Simulation summary

| Formula | Symmetry | System | Functional | Result | experiment |
|---|---|---|---|---|---|
| Ga5N2As3 | R3m | at 3 GPa | DFT (r2SCAN) | lattice constant a 3.654 Å; lattice constant c 45.12 Å; density 5.743 g/cm³; mean distance to the nearest neighbour 2.152 Å | - |
| lanthanum diselenide | Immm | biaxially strained by +2.25% in the (010) plane | DFT (r2SCAN) | lattice constant a 4.457 Å; lattice constant b 5.791 Å; lattice constant c 14.28 Å; density 5.350 g/cm³; mean distance to the nearest neighbour 2.772 Å; shortest distance from La to its first shell of neighbours 2.968 Å | - |
| SrIrNiZn | R3m | - | DFT (r2SCAN) | lattice constant a 4.230 Å; lattice constant c 15.67 Å; density 8.284 g/cm³; mean distance to the nearest neighbour 2.591 Å | - |
| Sc2ZrGaN | P4/mmm | - | DFT (r2SCAN) | lattice constant a 4.354 Å; lattice constant c 4.445 Å; density 5.218 g/cm³; mean distance to the nearest neighbour 2.367 Å | - |
| ZrTaSnS6 | P3m1 | at 2 GPa | r²SCAN+D3(BJ) | lattice constant a 3.538 Å; lattice constant c 17.07 Å; density 5.234 g/cm³; mean distance to the nearest neighbour 2.519 Å; shortest distance from Ta to its first shell of neighbours 2.495 Å; longest distance from Ta to its first shell of neighbours 2.495 Å | - |
| Ba2CoAuN | P4/mmm | - | DFT (r2SCAN) | lattice constant a 5.754 Å; lattice constant c 3.532 Å; density 7.733 g/cm³; mean distance to the nearest neighbour 2.532 Å; shortest distance from Co to its first shell of neighbours 1.766 Å; longest distance from Co to its first shell of neighbours 1.766 Å | - |
| epsilon-molybdenum trioxide | - | biaxially strained by +3% in the (001) plane | r²SCAN+rVV10 | lattice constant a 4.023 Å; lattice constant b 3.787 Å; lattice constant c 6.829 Å; density 4.746 g/cm³; mean distance to the nearest neighbour 1.763 Å; shortest distance from O to its first shell of neighbours 1.672 Å | MoO3 (P21/m): a = 3.954, b = 3.687, c = 7.095 Å (on the paper's own axes); unstrained MoO3 (molybdite, Pnma): density = 4.71 g/cm³ (299 K, X-ray density) |
| LaNi3Cu2 | P6/mmm | biaxially strained by -1.2% in the (0001) plane | DFT (r2SCAN) | lattice constant a 4.988 Å; lattice constant c 3.959 Å; density 8.604 g/cm³; mean distance to the nearest neighbour 2.520 Å; shortest distance from Cu to its first shell of neighbours 2.448 Å; longest distance from Cu to its first shell of neighbours 2.448 Å | - |
| Ag2ZnSiSSe3 | Cm | biaxially strained by -1.6% in the (100) plane | hybrid DFT (HSE06) | lattice constant a 7.775 Å; lattice constant b 7.735 Å; lattice constant c 7.166 Å; density 5.193 g/cm³; mean distance to the nearest neighbour 2.323 Å; shortest distance from Se to its first shell of neighbours 2.278 Å | - |
| SnCdTe2 | P3m1 | - | r²SCAN+rVV10 | lattice constant a 4.485 Å; lattice constant c 16.89 Å; density 5.489 g/cm³; mean distance to the nearest neighbour 2.837 Å; shortest distance from Te to its first shell of neighbours 2.723 Å; longest distance from Te to its first shell of neighbours 2.983 Å | - |
| zinc cyanamide | R-3m | - | DFT (r2SCAN) | lattice constant a 3.238 Å; lattice constant c 14.00 Å; density 4.131 g/cm³; mean distance to the nearest neighbour 1.462 Å; mean distance from Zn to its 6 nearest neighbours 2.173 Å | - |
| GaAlN2 | P4/nmm | at 10 GPa | DFT (r2SCAN) | lattice constant a 2.887 Å; lattice constant c 8.185 Å; density 6.071 g/cm³; mean distance to the nearest neighbour 2.004 Å; shortest distance from Al to its first shell of neighbours 1.974 Å; longest distance from Al to its first shell of neighbours 2.042 Å | - |
| Na3ScCl6 | R-3 | - | DFT (r2SCAN) | lattice constant a 6.958 Å; lattice constant c 17.77 Å; density 2.183 g/cm³; mean distance to the nearest neighbour 2.578 Å; mean distance from Na to its 6 nearest neighbours 2.826 Å | - |
| gallium antimonide | R-3m | -2% uniaxial strain parallel to [0001] | DFT (r2SCAN) | lattice constant a 4.362 Å; lattice constant c 20.92 Å; density 5.534 g/cm³; mean distance to the nearest neighbour 2.550 Å; shortest distance from Ga to its first shell of neighbours 2.437 Å; longest distance from Ga to its first shell of neighbours 2.663 Å | unstrained GaSb (zincblende, F-43m): density = 5.62 g/cm³ |
| In2GaAsSb2 | P3m1 | -1.5% biaxial strain in the (0001) plane | DFT (r2SCAN) | lattice constant a 4.366 Å; lattice constant c 21.94 Å; density 5.666 g/cm³; mean distance to the nearest neighbour 2.668 Å; shortest distance from In to its first shell of neighbours 2.632 Å; longest distance from In to its first shell of neighbours 2.844 Å | - |
| magnesium boron nitride | P4/mmm | biaxially strained by +3% in the (001) plane | DFT (r2SCAN) | lattice constant a 3.169 Å; lattice constant c 7.764 Å; density 2.678 g/cm³; mean distance to the nearest neighbour 1.751 Å; shortest distance from Mg to its first shell of neighbours 1.995 Å; longest distance from Mg to its first shell of neighbours 2.306 Å | Mg3BN3 (tetragonal, high-pressure phase): density = 2.8 g/cm³ (calculated from lattice parameters) |
| Cu5Ge | R32 | - | DFT (r2SCAN) | lattice constant a 4.455 Å; lattice constant c 12.57 Å; density 8.998 g/cm³; mean distance to the nearest neighbour 2.565 Å; shortest distance from Ge to its first shell of neighbours 2.570 Å; longest distance from Ge to its first shell of neighbours 2.572 Å | - |
| RbHgScF6 | P312 | -2.4% uniaxial strain parallel to [11-20] | DFT (r2SCAN) | lattice constant a 5.938 Å; density 4.281 g/cm³; mean distance to the nearest neighbour 2.145 Å; shortest distance from Rb to its first shell of neighbours 2.825 Å; longest distance from Rb to its first shell of neighbours 2.848 Å; mean transverse strain 1.128 % | - |
| Ra2SrS3 | Immm | - | DFT (PBEsol) | lattice constant a 4.461 Å; lattice constant b 6.378 Å; lattice constant c 13.51 Å; density 5.494 g/cm³; mean distance to the nearest neighbour 3.110 Å; mean distance from S to its 6 nearest neighbours 3.178 Å | - |
| In3AlN3P | P3m1 | - | DFT (r2SCAN) | lattice constant a 3.560 Å; lattice constant c 11.93 Å; density 5.635 g/cm³; mean distance to the nearest neighbour 2.118 Å | - |
| NiAs-type AlAs | P63/mmc | -1.2% biaxial strain in the (0001) plane | DFT (r2SCAN) | lattice constant a 3.716 Å; lattice constant c 5.964 Å; density 4.746 g/cm³; mean distance to the nearest neighbour 2.613 Å; shortest distance from Al to its first shell of neighbours 2.613 Å; longest distance from Al to its first shell of neighbours 2.613 Å | unstrained AlAs (phase not stated): density = 3760 kg/m³ (4 K) |
| silicon carbide | Imm2 | biaxially strained by +1.6% in the (100) plane | DFT (r2SCAN) | lattice constant a 3.081 Å; lattice constant b 9.539 Å; lattice constant c 4.572 Å; density 2.973 g/cm³; mean distance to the nearest neighbour 1.785 Å; shortest distance from Si to its first shell of neighbours 1.903 Å | unstrained SiC (moissanite, P63mc): density = 3.22 g/cm³ (single crystal) |
| Cu3AsS4 | P-43m | at 0.5 GPa | DFT (r2SCAN) | lattice constant a 5.251 Å; density 4.518 g/cm³; mean distance to the nearest neighbour 2.269 Å; mean distance from the S site to its 4 nearest neighbours 2.274 Å | Cu3AsS4 (enargite, Pmn21) at ambient pressure: density = 4.5 g/cm³ |
| Cd3In3P3Se2S | Cm | at 1.5 GPa | hybrid DFT (HSE06) | lattice constant a 7.234 Å; lattice constant b 12.53 Å; lattice constant c 7.304 Å; density 5.125 g/cm³; mean distance to the nearest neighbour 2.544 Å; shortest distance from Cd to its first shell of neighbours 2.526 Å | - |